Simulation summary

Calculations on Cd2V2O7 [C2/m] with HSE06 yield an atomic volume of 14.2 Å³/atom. Experimentally, Cd2V2O7 (P-1) has a volume of 12.79 Å³/atom (296 K, diffraction).
Calculations on the (131) surface of Ni3(AsO4)2 [Cmce] with r2SCAN+U yield a γ_surf of 1.18 J m-2.
With HSE06, we obtain for Ba₂MgN₂ [I4/mmm, #139] a calculated smallest direct band-gap energy Eg,dir of 0.53 eV and a calculated energy gap including spin-orbit interaction of 0.46 eV.
With r2SCAN, we obtain for dolomite-type SrSn(BO₃)₂ an energy of the self-trapped electron level below the conduction band edge of 2.38 eV, an energy gain on self-trapping of an excess electron of 0.65 eV and a small electron polaron binding energy on a metal or metalloid site of 0.65 eV.
Calculations on the (0001) surface of Zr2TlC [P63/mmc] with the study of adsorption in HSE06 (starting from r2SCAN's structures) yield a HSE06-calculated hydrogen adsorption energy ΔE_H of -1.597 eV.
With r2SCAN+rVV10, we obtain for Sc₈C₃OS₄ [R3̄m, #166] a net magnetic moment μ of 0.00 μB/atom.
With r2SCAN+rVV10, we obtain for Li₂HgSiSe₄ [I4̄2m, #121] a mass per unit volume of 4.92 g/cm³, an energy above the convex hull of competing phases of -10 meV/atom and a cohesive energy per atom of 3.28 eV/atom.
With r2SCAN, we obtain for KPd4Se2 [Cmmm] a mass per unit volume of 7.21 g/cm³, an energy above the convex hull of competing phases of 31 meV/atom, a cohesive energy per atom of 3.68 eV/atom and a N(EF) of 0.72 per eV per atom.
With r2SCAN, we obtain for Sr2AlSbO6 [Fm-3m] (remark: no self-trapped carrier was found) an energy gain on self-trapping of an excess electron of 0.00 eV and a small electron polaron binding energy on a metal or metalloid site of 0.00 eV.
Calculations on a (001)-oriented PbSn₃ surface [P4̄m2, #115] with r2SCAN+rVV10 yield a γ_surf of 0.61 J m-2.
Calculations on HgCd₂Te₂S [Cmc2₁, #36] with r2SCAN+rVV10 yield a formation energy per atom of -0.43 eV/atom.
Calculations on interstitial Co in ZrMoO5 [C2/c] with r2SCAN, against HSE06's band edges yield a depth ΔE of the deepest defect level from the closer of Ec and Ev of 1.58 eV.
With r2SCANh, we obtain for Mg₄₀Zn₇SnN₃₂ [Imm2, #44] a net magnetic moment μ of 0.00 μB/atom.
With r2SCAN+rVV10, we obtain for Rh₂InSi [P4/mmm, #123] a net magnetic moment μ of 0.00 μB/atom.
Calculations on Cu₂CdGeTeSe₃ [Cm, #8] with HSE06 yield a calculated smallest direct band-gap energy Eg,dir of 0.75 eV and a calculated energy gap including spin-orbit interaction of 0.64 eV.
Calculations on Ag2ZnSnTe3S [Cm] with r2SCAN+rVV10 yield a formation energy per atom of -0.26 eV/atom.
Calculations on interstitial Li in SnWO4 [Pnna] with the study of a defect (r2SCAN, against HSE06's band edges) yield an E_form (mid-gap Fermi level, growth conditions favoring the defect) of 0.53 eV and an interstitial E_f at EF = Eg/2 (elemental chemical potential) of -1.88 eV.
Calculations on a (110)-oriented YCu₆O₈ surface [Fm3̄m, #225] with r2SCAN yield a γ_surf of 0.89 J m-2.
With r2SCAN, we obtain for a (211)-oriented Zr₄PdGa surface [P4/mcc, #124] a γ_surf of 1.73 J m-2.
Calculations on the (10-17) surface of Ge3Te4 [R-3m] with r2SCAN+D4 yield a work function φ of 4.95 eV.
Calculations on Sb₄As₃Se [Pm, #6] with r2SCAN+rVV10 yield a mass per unit volume of 6.39 g/cm³, an energy above the convex hull of competing phases of 76 meV/atom, a cohesive energy per atom of 2.88 eV/atom and a N(EF) of 0.36 per eV per atom.
Calculations on Na₂Nb₄O₁₁ [Cc, #9] with HSE06 yield a calculated smallest direct band-gap energy Eg,dir of 4.44 eV. In experiments on Na2Nb4O11 (C2/c), the band gap is 3.6 eV (powder).
With r2SCAN+rVV10, we obtain for a (100)-oriented Sc₃AsTe surface [P2₁/m, #11] a γ_surf of 1.07 J m-2.
Calculations on ScHf5Si4 [P4/m] with r2SCAN yield an atomic volume of 18.1 Å³/atom.